Task: estimate the HSE06 result for Ir2CaP2 (P3221, no. 154).
Answer: theoretical band gap 0.73 eV

Q: What does PBEsol+DMFT at 600 K, paramagnetic give for Mg2NiO5B (Pbam, no. 55) (double counting: following, kelvin: 600)?
A: The paramagnetic DFT+DMFT gap is 0.0 eV, the largest persistent on-site moment along one axis in the paramagnetic DMFT solution is 1.0 Bohr magnetons and the highest DMFT-calculated instantaneous local moment along the quantization axis is 1.36 Bohr magnetons.

Q: What does r²SCAN+rVV10 give for Tl2GeTe4 (I222, no. 23)?
A: The mass density is 6.71 g/cm^3, the energy relative to competing phases is 71 meV per atom and the cohesive energy (E_coh) is 2.83 eV per atom.

Q: What does r²SCAN give for BaB4O7 (R32)?
A: The E_form is -2.70 eV per atom.

Q: What does r²SCAN+U give for CoSr2TlO5 (P4/mmm, no. 123)?
A: The mass density is 7.04 g/cm^3.

Q: What does PBE give for AlCsS2 (C2/c, no. 15)?
A: The mass density is 2.85 g/cm^3 and the cohesive energy (E_coh) is 3.92 eV per atom.

Task: estimate the r²SCAN result for RbTaF6 (Fm-3m).
Answer: net magnetic moment μ 0.00 μ_B/atom

Task: estimate the r²SCAN result for BaBe2B2O6 (C2/c, no. 15).
Answer: atomic volume 11.0 Å^3/atom
In the lab, BaBe2B2O6 (Fddd) shows a volume of 10.89 Å³/atom (diffraction).

Q: What does r²SCAN give for barium hydroxide (Ba(OH)2) (Cc, no. 9)?
A: The theoretical minimum direct band gap is 5.30 eV.

Q: What does r²SCAN+rVV10 give for AuLaNa2O3 (P4/mmm, no. 123)?
A: The mass density is 6.62 g/cm^3, the energy relative to competing phases is 20 meV per atom and the cohesive energy (E_coh) is 4.75 eV per atom.

Task: estimate the PBE result for AgF4 (I4/mmm, no. 139).
Answer: net magnetic moment μ 0.06 μ_B/atom

Task: estimate the r²SCAN result for Ca3BaSe4 (Pm-3m, no. 221).
Answer: E_form -2.24 eV per atom

Task: estimate the r²SCAN result for Tc2NiO8 (C2/c, no. 15).
Answer: atomic volume 14.2 Å^3/atom

Task: estimate the r²SCAN result for Y2C2As (C2/m).
Answer: atomic volume 18.2 Å^3/atom

Task: estimate the r²SCAN result for SnY2Br2 (P-3m1, no. 164) (non-spin-polarized).
Answer: E_form -1.55 eV per atom

Q: What does r²SCAN+rVV10 with independent particles and HSE06's gap give for PbSe (Cmcm) (gap: HSE06, wavelength: 589, thickness: 500)?
A: The electronic contribution to the relative permittivity at the independent-particle level is 14.79.
Measurements on PbSe (rock-salt, Fm-3m) find an electronic permittivity of 25.2.